CdGaS₂Cl in P2/m
functional: HSE06@PBE
theoretical smallest direct gap: 1.522 eV

LaBi₃O₈ in Cm
functional: HSE06@PBE
theoretical band gap: 1.66 eV

PbMg₂SeTe₂ in Imm2, under uniaxial strain of +1% in the [010] direction
functional: r2SCAN
energy relative to the unstrained cell: 0.246 meV/atom
uniaxial stress, positive in tension: 0.219 GPa

Ga₇P₆As in Cm
functional: GFN1-xTB (tight binding)
bulk modulus: 67 GPa

ScRh₆C₂S₂ in Pm, under biaxial strain of +1% in the (100) plane
functional: PBEsol
volume: 13.1 Å³/atom

pyrochlore lutetium stannate
functional: PBEsol
lattice constant a: 10.25 Å
density: 8.631 g/cm³
mean distance to the nearest neighbour: 2.096 Å
observed: a = 10.292 Å (experimental value quoted from Denisova et al.)

VMoSeTe₃, sheet, strained +2.4% along both in-plane axes
functional: PBEsol
density of states within about 0.2 eV of the Fermi level: 0.595 states/eV per atom
spin polarisation near the Fermi level: -10.91 %
largest spin moment on one atom: 0.501 μB
energy relative to the unstrained cell: 10.51 meV/atom
mean in-plane stress, positive in tension: 2.008 N/m

InSc3Al2N6 in P3m1, on the lattice of InGa3Al2N6
functional: PBEsol
mean distance to the nearest neighbour: 1.932 Å
mean distance from the Sc site to its 4 nearest neighbours: 1.993 Å

Li₅CdAg₆Sn₄ in Fmm2, under uniaxial strain of -2% in the [001] direction
functional: PW91
density of states within about 0.4 eV of the Fermi level: 0.272 states/eV per atom

HfZrTiN3 in C2/m
functional: r2SCAN
density of states within about 0.4 eV of the Fermi level: 0.303 states/eV per atom

γ2′-AuCd
functional: PBEsol
volume: 18.2 Å³/atom
observed: volume 18.27 Å³/atom (diffraction)

ZrSeS, sheet
functional: PBE
ionization potential: 5.97 eV